Simulation summary

Tl₂Al₂SSe₃ (P3m1, #156) was studied in GGA-PBEsol, where its cell volume per atom equals 22 Å³/atom.
Within HSE06+D3(BJ), Hf2PtS5Se (P3m1) (-1% uniaxial strain along [1-100]) is found to have a cell volume per atom of 20 Å³/atom.
Within LDA, Ga₂CaP₂O₇ (R32, #155) is found to have a cell volume per atom of 14 Å³/atom.
Within r2SCAN+SOC, AlNiGe (F4̄3m, #216) (under an applied pressure of 16 GPa) is found to have a cell volume per atom of 13 Å³/atom.
Within optB86b-vdW, δ-molybdenum mononitride (P6₃mc, #186) is found to have a cell volume per atom of 10 Å³/atom. Measurements on MoN (P63mc) find a volume of 10.01 Å³/atom (diffraction).
Within GGA-PBEsol, Cu₂ZrY (Fm3̄m, #225) is found to have a cell volume per atom of 18 Å³/atom.
PdRuSi (F4̄3m, #216) was studied in PET-OMat-S (machine-learned potential), where its cell volume per atom equals 15 Å³/atom.
Within r2SCAN+rVV10, Al₂LiSc₃ (P4/mmm, #123) is found to have a cell volume per atom of 20 Å³/atom.
CaSrGe₂Se₄ (P2/m, #10) (biaxially strained by -1.2% in the (001) plane) was studied in PET-OMat-S (machine-learned potential), where its cell volume per atom equals 26 Å³/atom.
ε-Ag3Sn (Pmmn) was studied in HSE, where its cell volume per atom equals 19 Å³/atom. When it is measured, the volume is 18.49 Å³/atom (diffraction).
magnesium nitride (Mg₃N₂) (R3̄c, #167) (uniaxial [0001] strain of -0.5%) was studied in GGA-PBEsol, where its cell volume per atom equals 12 Å³/atom.
Within HSEsol, Pb₂OFBr (Cmme, #67) is found to have a cell volume per atom of 21 Å³/atom.
germanium diphosphide (GeP₂) (Pa3̄, #205) was studied in LDA, where its cell volume per atom equals 17 Å³/atom.
Ga₃In₂As₄Sb (Cm, #8) was studied in LC-ωPBE, where its cell volume per atom equals 25 Å³/atom.
Al5N4Sb (R3m) was studied in r²SCAN, where its cell volume per atom equals 13 Å³/atom.
ThSi2-type yttrium disilicide (biaxially strained by +1.5% in the (001) plane) was studied in rev-vdW-DF2, where its cell volume per atom equals 19 Å³/atom. Experiment gives unstrained YSi2 (P6/mmm) a volume of 17.53 Å³/atom (diffraction).